r2SCAN+U+rVV10 gives Li3Ni5O10 (P1) a density of 4.84 g/cm3 and an energy above the lowest-energy combination of other phases of 42 meV atom⁻¹. r2SCAN predicts that ordered Sn0.8Ge0.2Te0.8Se0.2 (R3m) has a calculated E_gap of 0.35 eV. Experiment gives CdPo (F-43m) a density of 7.2 g/cm³ (sphalerite). r2SCAN+rVV10 predicts that CdPo (F-43m) has a density of 7.08 g/cm3, an energy above the lowest-energy combination of other phases of -179 meV atom⁻¹ and a cohesive energy Ec of 2.19 eV/atom. r2SCAN+rVV10 gives the (01-12) facet of BaBAsO5 (P3_121) an E_surf of 0.84 J m-2. r2SCAN predicts that strontium monoaluminate (Pnma) has a bulk modulus of 184 GPa. r2SCAN+rVV10 gives Pd2PtBi (Pmma) a volume per atom of 17.2 A^3/atom. In the lab, FeSi2 (P4/mmm) shows a volume of 12.47 Å³/atom (diffraction). r2SCAN+rVV10 predicts that iron disilicide (P6_222) (non-spin-polarized) has a volume per atom of 11.2 A^3/atom. r2SCAN gives the (010) facet of distrontium silicate (Pnma) (terminated at a different atomic plane) (remark: may be polar) an E_surf of 1.67 J m-2. r2SCAN+rVV10 predicts that a neutral tellurium vacancy defect in ordered In0.5Al0.5Te (I4/mcm) has a change in net magnetic moment per vacancy of 0.00 Bohr magnetons. r2SCAN gives Ti2Cr3Si (P6_3/mmc) a heat of formation of -0.22 eV/atom. r2SCAN gives the (0001) facet of Sr2Ir3O8 (R-3m) (slab: large) an adsorption energy of H2O calculated with the r²SCAN functional of -1.15 eV, an adsorption energy of NH3 calculated with the r²SCAN functional of -0.87 eV and a r2SCAN adsorption energy difference (H2O minus NH3) of -0.27 eV. PBEsol predicts that Nb18VGa11 (C2) has a volume per atom of 16.5 A^3/atom. HSE06 gives LaCdPO (R-3m) a volume per atom of 20.3 A^3/atom. r2SCAN gives the (211) facet of Cu6TiVSe8 (F-43m) an E_surf of 0.58 J m-2. r2SCAN+rVV10 gives Na2HfTe3 (C2/m) a ΔE for the lowest-energy site swap of two unlike atoms of 0.83 eV. r2SCAN predicts that ScMg11Hg (C2/m) has a net magnetization of 0.00 μ_B/atom. TDDFT on the F centre (PBE0, in an embedded cluster) gives layered antiperovskite Na4OI2 a band-averaged optical absorption energy of the F centre calculated with TD-DFT of 2.46 eV, a photon energy hν of the lowest F-centre band component (TDDFT) of 2.46 eV and a F-band splitting from TDDFT of 0.00 eV. r2SCAN+rVV10 predicts that InAl2N3 (Cm) has a volume per atom of 12.0 A^3/atom. r2SCAN predicts that Rb2Se2 (P-62m) has a shear modulus of elasticity of 7 GPa and an elastic modulus (E) of 19 GPa. HSE06 with spin-orbit coupling where it matters, at 300 K gives chalcopyrite cadmium tin diphosphide (I-42d) a hole density-of-states effective mass (HSE06) of 0.43 m_e. r2SCAN predicts that LaPt2Al (Pnma) has a net magnetization of 0.00 μ_B/atom. r2SCAN gives the (10-10) facet of Nb2SnB (P6_3/mmc) a WF of 4.13 eV. r2SCAN+rVV10 gives the (100) facet of cubic nitrogen tetroxide (Im-3) an ionization potential of 7.47 eV. r2SCAN gives Sr3WN4 (Pmn2_1) a volume per atom of 19.4 A^3/atom. DD-r2SCANH predicts that LiScSi2O6 (C2/c) has a calculated E_gap of 9.21 eV. HSEsol gives Ba16Ti7GeSe32 (Cm) a net magnetization of 0.00 μ_B/atom. r2SCAN predicts that NiPdSn2 (P21/m) has a heat of formation of -0.32 eV/atom. r2SCAN predicts that Cu3V4O12 (Im-3) has a largest local moment of 0.47 Bohr magnetons, a saturation magnetic polarisation Js of 0.06 T and a modulus of the electron spin polarization P(EF) of 100 %. r2SCAN gives Th2ScGa2 (P4/mbm) a shear modulus of elasticity of 47 GPa and an elastic modulus (E) of 118 GPa. r2SCAN gives the (411) facet of Mg5Ag3 (I4/mcm) a WF of 3.85 eV. r2SCANh predicts that PbMg3Ga8Sn4N16 (I-4m2) has a bandgap calculated with spin–orbit coupling (SOC) of 0.56 eV, a density of 6.17 g/cm3 and an energy above the lowest-energy combination of other phases of 157 meV atom⁻¹. r2SCAN predicts that MgTiN2 (Pnma) has a net magnetization of 0.00 μ_B/atom.